Computed values

LDA+U run on BaSr2Ti3O9 (P-3m1) (remark: doubtful) finished: hole effective mass (harmonic mean over directions) = 1.087 m_0
HSE06@PBE run on CdZnTe2 (R3m), biaxially strained by -1.2% in the (0001) plane finished: theoretical band gap = 1.3 eV
rev-vdW-DF2 run on Pb4HgSeTe4 (R3m) finished: volume per atom = 33 Å³/atom
rev-vdW-DF2 run on BP (Fmm2) (remark: doubtful: the gap is so narrow that the bands may be crossed or inverted) finished: theoretical Eg (direct) = 0.851 eV; vs experiment: BP (F-43m): smallest direct gap = 4.25 eV (film, photo- and electroreflectance)
PBE+U run on PtV2O6 (Cmmm) finished: cell parameter a = 5.852 Å, lattice constant b = 13.57 Å, lattice parameter c = 5.533 Å
DFT (LDA) run on 1T-hafnium disulfide (P-3m1), biaxially strained by -3% in the (0001) plane finished: theoretical band gap = 0.3 eV; vs experiment: unstrained HfS2 (P-3m1): band gap = 2.0 eV (indirect)
DFT-PBE run on HfSSe, freestanding sheet finished: theoretical band gap = 0.8 eV
PET-OMAD-S (machine-learned potential) run on chalcopyrite copper gallium diselenide, biaxially strained by -0.8% in the (001) plane (remark: without LO-TO splitting) finished: top zone-centre optical mode = 242 cm⁻¹; vs experiment: unstrained CuGaSe2 (I-42d): highest zone-centre phonon = 257 cm⁻¹ (polarised infrared reflectivity)
DFT (LDA) run on Nb2Cr2CN (P4mm) finished: volume per atom = 11 Å³/atom
DFT-PBEsol run on Zr3Si3N8 (R-3m) finished: theoretical band gap = 1.0 eV
DFT-PBEsol run on L10 NiFe (P4/mmm), +5.4% shear strain between [110] and [001] finished: magnetization M = 1.6 μB per atom; vs experiment: unstrained Fe0.5Ni0.5 (alloy, Fm-3m): saturation moment per atom = 1.65 μB (magnetisation)
PBE+U run on GdTl9Te6 (I4/m) finished: maximum atom-resolved spin moment = 6.890 μB
PBEsol+D3(BJ) run on wurtzite CdTe (P63mc), started as Cmc21 finished: polycrystalline shear modulus in the Voigt-Reuss-Hill approximation = 11.60 GPa, E_Hill = 32.13 GPa, C11 = 62.59 GPa, C12 = 41.95 GPa, C13 = 33.90 GPa; vs experiment: CdTe (F-43m): shear modulus = 14.2 GPa, Young's modulus = 37.3 GPa
DFT (LDA) run on TaNbN2 (P4/mmm) finished: average electron speed at the Fermi level = 8.594 10⁵ m/s
DFT-PBEsol run on B20 AlPt (P213) finished: volume per atom = 14 Å³/atom
rVV10 run on ScGe2GaTe5 (P3m1), +1% biaxial strain in the (0001) plane finished: N(E) within ~0.2 eV of EF = 0.428 states/eV per atom, half-trace of the in-plane stress tensor (compression negative) = 0.535 GPa
PET-OMAD-S (machine-learned potential) run on Ta2CN (Pmma) finished: volume per atom = 11 Å³/atom
DFT-PBEsol run on GeSi2C3 (Cm) finished: volume per atom = 13 Å³/atom
DFT-PBE run on Al3SbAs2 (P3m1) finished: wavenumber of the lowest-lying optical phonon at the Brillouin zone centre (negative if imaginary) = 53.57 cm⁻¹
PET-OMat-S (machine-learned potential) run on Cd6SSe5 (P3m1) finished: volume per atom = 29 Å³/atom
DFT-r2SCAN run on TaNbW2O8 (Cmm2), biaxially strained by -1% in the (010) plane finished: N(E) within ~0.4 eV of EF = 0.331 states/eV per atom, strain-induced change in total energy = 5.255 meV per atom, half-trace of the in-plane stress tensor (compression negative) = -7.100 GPa
r²SCAN+rVV10 run on 2H-CdI2 (P-3m1) finished: incompressibility = 19 GPa; vs experiment: bulk modulus = 18.04 GPa (CdI2 type, 298 K, isothermal, Hill average from single-crystal constants, Brillouin scattering)
SevenNet-0 (machine-learned potential) run on HfMo3N4 (P-3m1) finished: polycrystalline shear modulus in the Voigt-Reuss-Hill approximation = 119.4 GPa, E_Hill = 322.1 GPa, C11 = 452.3 GPa, C12 = 245.3 GPa, C13 = 279.0 GPa, C33 = 809.5 GPa
DFT-r2SCAN run on TaSiC2 (P3m1) finished: N(E) within ~0.2 eV of EF = 0.280 states/eV per atom